First-principles data

Formula	Space group	Case	Method	Remark	ω_max(Γ) [cm⁻¹]	experiment
PtCoGeSi	Pm	-	PET-OMat-S (machine-learned potential)	without LO-TO splitting	434	-
PbNa	P4/mmm	-	MACE-MPA-0 (machine-learned potential)	without LO-TO splitting	149	-
InS	P63/mmc	-	r2SCAN+D3(BJ)-ATM	without LO-TO splitting	295	InS (Pnnm): highest zone-centre phonon 317.6 cm⁻¹ (single crystal, 300 K, Raman scattering)
NbS2	P-3m1	-	PBE+D3(BJ)	without LO-TO splitting	407	NbS2 (3-layer polytype, R3m): highest zone-centre phonon 450 cm⁻¹ (Raman spectroscopy)
fluorite-type CuAl2	-	-	DFT-PBEsol	without LO-TO splitting	287	-
Al4InBN6	P3m1	-	SevenNet-0 (machine-learned potential)	without LO-TO splitting	1115	-
2H-SiC	-	at 10 GPa	DFT-PBE	without LO-TO splitting	857	SiC (3C (zinc blende), F-43m) at ambient pressure: highest zone-centre phonon 797.5 cm⁻¹ (292 K, FTIR reflectance)
ordered GeS0.25Se0.5Te0.25	Pmmm	-	PET-OMat-S (machine-learned potential)	without LO-TO splitting	168	-
TlAlSb2	P-4m2	-	DFT (LDA)	without LO-TO splitting	298	-
FeMgO2	P4/mmm	-	PET-OMat-S (machine-learned potential)	without LO-TO splitting	662	-
C15 V2Zr	-	+2.4% biaxial strain in the (001) plane, other dimensions held	DFT-r2SCAN	without LO-TO splitting	186	-
Zr4CBi4	I4/mmm	-	DFT-PBEsol	without LO-TO splitting	441	-
NbScH2	Pmmm	+3.6% biaxial strain in the (100) plane, other dimensions held	DFT-PBE	without LO-TO splitting	1300	-
Co3Pt3Fe2	P4mm	-	MACE-MPA-0 (machine-learned potential)	without LO-TO splitting	224	-
BN	F-43m	-	MACE-MPA-0+D3(BJ) (machine-learned potential)	without LO-TO splitting	981	highest zone-centre phonon 1056 cm⁻¹ (zinc blende (cubic), Raman scattering)
InNiTi	Amm2	-	SevenNet-l3i5 (machine-learned potential)	without LO-TO splitting	332	-